DFT results

cubic indium(III) nitride was studied in GGA-PBE (remark: without LO-TO splitting), where its highest zone-center phonon frequency equals 436 cm-1. Measurements on InN (F-43m) find a highest zone-centre phonon of 457 cm⁻¹ (film, Raman scattering).

B6Sb (R-3m) was studied in PET-MAD-S 1.6+D3(BJ) (machine-learned potential), where its volume equals 10.1 Å³/atom.

Within SCAN, CSi2O6 (C222) is found to have a mean electron effective mass of 0.53 m_e.

A sheet of PbTiBr6 (+0.8% uniaxial strain along a shortest lattice vector) was studied in GGA-PBE, where its electron affinity equals 5.08 eV.

Gd2SeP (R-3m) was studied in SevenNet-l3i5 (machine-learned potential), where its bulk modulus equals 69 GPa.

Ag2CuHgAs2S6 (P1) was studied in GGA-PBEsol, where its calculated band gap equals 0.00 eV.

Within r²SCAN, Ga5ScN6 (R3) is found to have a bulk modulus of 184 GPa.

Within HSE03, a free-standing 2D crystal of scandium(III) chloride (on the lattice of FeCl3) is found to have a calculated smallest direct gap of 5.000 eV.